V3Ru(001) surface in #63, 8.4 Å thick
functional: HSE03
work function φ: 4.69 eV

Mg2NF in I41/amd, (110) surface, 5.9 Å film
functional: r2SCAN
γ_surf: 2.20 J m⁻²

Mg3RhCu2In3 in P-62m
functional: MACE-MPA-0 (machine-learned potential)
elastic stiffness coefficient c44: 19.93 GPa
Voigt-Reuss-Hill Poisson ratio ν_VRH: 0.324
longitudinal acoustic velocity (polycrystalline average): 3.804 km/s
isotropic aggregate V_S: 1.939 km/s
Θ_D (elastic): 244.2 K

ordered Mg0.5Hg0.5SnP2 in #82
functional: HISS
theoretical largest energy gap near the Fermi level: 1.796 eV
theoretical energy gap between occupied and unoccupied states: 1.796 eV

TaFe2Pt(100) surface in #119, 3.7 Å thick
functional: TASK
work function φ: 3.96 eV

MgZn3S2Se2 in P3m1, neutral Zn interstitial, 64-atom cell, from the pure elements
functional: LDA
remark: doubtful: it includes the strain energy of another functional's geometry
defect formation energy: 2.54 eV

FeCo4Ni(11-20) surface in #156, 3.7 Å thick
functional: MEAM (force field)
γ_surf: 2.13 J m⁻²

Hf3Rh2PdGaAl2(010) surface in #38, 12.4 Å thick
functional: r2SCAN+D3(BJ)-ATM+SOC
work function φ: 4.22 eV

Sc3AgIn2(110) surface in #123, 7.1 Å thick
functional: r2SCAN+SOC
theoretical band-gap energy: 0.00 eV

ZrV2N4 in #63
functional: PET-OMat-S (machine-learned potential)
Γ-point frequency of the computational cell's topmost phonon branch: 672.9 cm-1

ScSbSe2Te, sulfur dopant on a tellurium site (next to 3 Sb) in a sheet, on 1 of 6 sublattice sites
functional: HSE12s
remark: doubtful
electron affinity: 3.85 eV

CuI2O6 in #11, neutral copper self-interstitial, supercell of 36 atoms
functional: r2SCAN+rVV10
cell spin magnetic moment: 3 μ_B
highest spin moment of any atom: 0.571 μ_B

Sr2SbSnAs in #2, selenium dopant on an arsenic site, on 1 of 6 sublattice sites
functional: MS1
remark: doubtful: it includes the strain energy of another functional's geometry
substitution energy E_sub: -1.02 eV

In4GaAlN6 in #146, neutral indium vacancy defect (site 2 of 2), pure-element reservoirs, 24-atom supercell
functional: SevenNet-l3i5 (machine-learned potential)
defect formation energy: 5.76 eV

Cd5ZnS3Se3 in #6
functional: HSE06
theoretical largest energy gap near the Fermi level: 1.788 eV
theoretical energy gap between occupied and unoccupied states: 1.788 eV

HoAu2 in #139
functional: TM
highest spin moment of any atom: 3.676 μ_B
measured: ordered moment = 6.4 μB (for Ho, neutron powder diffraction)

W3P in #5, arsenic dopant on a phosphorus site, on 1 of 8 sublattice sites
functional: PBEsol
DOS near E_F (about ±0.4 eV): 0.601 states/eV per atom

Zr3NbPd2 in P4/mmm
functional: PBEsol
DOS near E_F (about ±0.2 eV): 1.096 states/eV per atom
polycrystalline shear modulus in the Voigt-Reuss-Hill approximation: 30.09 GPa
Young's modulus (Voigt–Reuss–Hill average): 84.33 GPa
elastic stiffness coefficient c11: 168.1 GPa
elastic stiffness coefficient c12: 142.6 GPa
elastic stiffness coefficient c13: 125.2 GPa

NbRuPt2 in #123, cobalt dopant on a ruthenium site, on 1 of 8 sublattice sites
functional: PBEsol
length of lattice vector a: 3.841 Å
c-axis length: 4.017 Å
average bond length at the dopant site (12 nearest neighbors): 2.741 Å
atomic volume change ΔΩ/Ω_0: -0.529 %

CoNi(11-20) surface in #187, 4.9 Å thick
functional: PBEsol
work function φ: 4.58 eV

SrRhAuGa2 in #67, palladium dopant on a rhodium site, on 1 of 6 sublattice sites
functional: r2SCAN
remark: doubtful
substitution energy E_sub: -0.05 eV

Pt7Sn in #225, nickel dopant on a platinum site (next to 12 Pt), on 1 of 28 sublattice sites
functional: PBEsol
substitution energy E_sub: 0.08 eV

NiCN2 in Cmcm, O substituting for N, 1 in 16
functional: HSE06
theoretical energy gap between occupied and unoccupied states: 0.870 eV
cell spin magnetic moment: 1 μ_B
highest spin moment of any atom: 1.553 μ_B

H4CoO2Br2 in #12, selenium dopant on a bromine site, on 1 of 6 sublattice sites
functional: HSE06
theoretical energy gap between occupied and unoccupied states: 1.090 eV
cell spin magnetic moment: 8 μ_B
highest spin moment of any atom: 2.668 μ_B

ordered Rb0.5K0.5MgH3 in #123
functional: r2SCAN
length of lattice vector a: 4.046 Å
c-axis length: 8.093 Å

ordered Si0.5Ge0.5C in #115
functional: evGW@r2SCAN
theoretical band-gap energy: 2.22 eV

RbMo3Se3 in P63/m, (10-10) surface, 8.0 Å film
functional: r2SCAN
γ_surf: 0.18 J m⁻²

chalcopyrite In0.5Ga0.5Sb, zinc dopant on an indium site, on 1 of 8 sublattice sites
functional: vdW-DF-C09
remark: doubtful: it includes the strain energy of another functional's geometry
substitution energy E_sub: 0.52 eV

3R beta-CuCNS, germanium dopant on a nitrogen site, on 1 of 13 sublattice sites
functional: PBEsol
cell spin magnetic moment: 1 μ_B
highest spin moment of any atom: 0.113 μ_B

Fe3Pt2Ni(101) surface in #123, 10.3 Å thick
functional: PBEsol+DMFT
maximum long-time d-shell magnetic moment in the paramagnetic phase: 2.836 μ_B
max. instantaneous d moment: 2.988 μ_B

ZrSb in #63, neutral interstitial hydrogen atom, supercell of 36 atoms
functional: HSE06
DOS near E_F (about ±0.4 eV): 0.416 states/eV per atom

ordered Mg0.4Zn0.6S(100) surface in #44, 5.8 Å thick
functional: PET-OMat-S+D3(BJ) (machine-learned potential)
γ_surf: 0.74 J m⁻²